formula & space group & case & expt. & method & remark & result \\
\hline
NbZrSiC & P$\bar{6}$m2 & cell parameters taken from ZrNbAlC & - & r²SCAN+SOC & - & DOS within ~0.2 eV of E$_F$ 0.473 states/eV per atom \\
YAgSe2 & P3m1 & - & - & GGA-PBEsol & - & mean high-frequency relative permittivity 8.639; static refractive index n(0) averaged over directions 2.939 \\
Ga$_6$N$_2$Sb$_3$As & P1 & - & - & HSE & doubtful: it includes the strain energy of another functional's geometry & E$_f$ -0.11 eV per atom \\
CdAu$_2$Y & Fm$\bar{3}$m & - & - & PET-OMat-S (machine-learned potential) & - & atomic volume 21.2 Å³ per atom \\
BaB$_2$HfO$_6$ & R$\bar{3}$ & - & - & PET-MAD-S 1.6 (machine-learned potential) & - & K$_0$ 98 GPa \\
Cu2Al2S3Te & C2 & +1.5% biaxial strain in the (100) plane & - & r²SCAN & - & E(ε) − E(0) 2.473 meV/atom; average of the two in-plane principal stresses (tension taken as positive) 1.265 GPa \\
rhombohedral Mo2SSeTe2 & R3m, #160 & +2.4% biaxial strain in the (0001) plane & - & r²SCAN+rVV10 & without LO-TO splitting & ω$_{max}$(Γ) 399 cm^-1 \\
MgPdTe & F-43m & - & - & r²SCAN-L & - & atomic volume 21.6 Å³ per atom \\
Sn2Ge9Si & P3m1 & - & - & GFN1-xTB (tight binding) & without LO-TO splitting & ω$_{max}$(Γ) 309 cm^-1 \\
Cu$_4$TiMg & F$\bar{4}$3m & - & - & LDA & - & E$_f$ -0.08 eV per atom \\
TiNbWRu & Pmmm & - & - & r²SCAN+SOC & - & atomic volume 15.7 Å³ per atom \\
ordered Lu$_2$Se$_{2.5}$S$_{0.5}$ & Pm & - & - & AM05 & - & electron band mass 0.64 m_0 \\
Mn$_2$Ta$_3$ & R$\bar{3}$m & - & - & RPA@r²SCAN & - & E$_f$ -0.11 eV per atom \\
Al$_2$Ga$_2$In$_3$P$_7$ & I$\bar{4}$m2 & - & - & HSE & - & atomic volume 22.6 Å³ per atom \\
TiSr$_2$O$_3$F$_2$ & P4/nmm & - & - & r²SCAN & - & m$_h$* (harmonic average over directions) 1.473 m_0 \\
rhombohedral lanthanum orthoferrite & R$\bar{3}$c & -1% axial strain in the [0001] direction & unstrained LaFeO3 (orthorhombic perovskite, Pnma): saturation moment per atom = 0.0088 μB (single crystal, in a saturating field, weak ferromagnetic moment of canted antiferromagnet) & GGA-PBEsol & - & total magnetic moment per atom 0.58 μB per atom \\
Zn$_2$SnMgTe$_4$ & C2/m & - & - & HSE & - & lowest optical-branch frequency at the BZ center (negative for an imaginary mode) 22.23 cm^-1 \\
Mo$_2$Ti$_3$ & R$\bar{3}$m & - & - & HSE & - & atomic volume 16.2 Å³ per atom \\
wurtzite beryllium telluride & - & - & BeTe (F-43m): band gap = 2.8 eV (indirect) & HSE & - & calculated electronic band gap 2.94 eV \\
bromine pentafluoride & Cmc2$_1$ & - & - & r²SCAN+D3(BJ) & without LO-TO splitting & ω$_{max}$(Γ) 671 cm^-1 \\
Al$_2$In$_2$N$_3$P & Cm & - & - & HISS+SOC & - & calculated electronic band gap 1.17 eV \\
Y2RuPtZn & Imm2 & - & - & r²SCAN & - & calculated electronic band gap 0.00 eV \\
RhNbTaTi & F$\bar{4}$3m & cell parameters taken from TiTaMoRh & - & GGA-PBEsol & - & dimensionless electron–phonon coupling λ$_{el}$-ph 0.349; electron mean free path λ (300 K) 6.234 nm \\
NbHfC & R3m & - & - & PET-OMAD-S (machine-learned potential) & - & E$_f$ -0.61 eV per atom \\
PdScSi & P$\bar{6}$m2 & - & PdScSi (Pnma): band gap = 0 eV (a metal, no gap) & vdW-DF3-opt1 & - & calculated electronic band gap 0.00 eV \\
frankdicksonite (barium fluoride) & - & initial structure: fluorite & highest zone-centre phonon = 240.9 cm⁻¹ (fluorite, single crystal, 300 K, Raman spectroscopy) & GGA-PBEsol & without LO-TO splitting & ω$_{max}$(Γ) 243 cm^-1 \\
dimolybdenum nitride & P$\bar{3}$1m & cell parameters taken from Nb$_2$N & - & r²SCAN & doubtful & phonon-limited basal-plane resistivity at 300 K 82.17 micro-ohm cm; phonon-limited electrical resistivity ρ$_c$ at 300 K 90.49 micro-ohm cm; dimensionless electron–phonon coupling λ$_{el}$-ph 1.288; electron mean free path λ (300 K) 1.493 nm \\
YLu5Ru4In2 & I4/mmm & - & - & GGA-PBEsol & - & K$_0$ 102 GPa \\
monoclinic TiSrP2O8 & C2/m, #12 & - & TiSrP2O8 (C2/c): volume = 12.90 Å³/atom (293 K, diffraction) & MACE-MPA-0 (machine-learned potential) & - & atomic volume 13.6 Å³ per atom \\
yttrium orthovanadate & I4$_1$/amd & - & volume = 13.28 Å³/atom (diffraction) & TM & - & atomic volume 13.4 Å³ per atom \\
GaPdZrLi & I$\bar{4}$m2 & - & - & r²SCAN & - & maximum phonon frequency at Γ (simulation cell) 405.2 cm^-1 \\
NiGaP & F-43m & - & - & GGA-PBEsol & - & elastic tensor component C$_{44}$ 43.33 GPa; directionally averaged bare plasma frequency 4.782 eV; mean ρ$_0$ × λ over crystal directions 14.17 10⁻¹⁶ Ω m²; Poisson's ratio ν$_H$ in the Hill approximation 0.392; aggregate compressional wave velocity V$_P$ 5.345 km s⁻¹; v$_t$ (polycrystal) 2.252 km s⁻¹ \\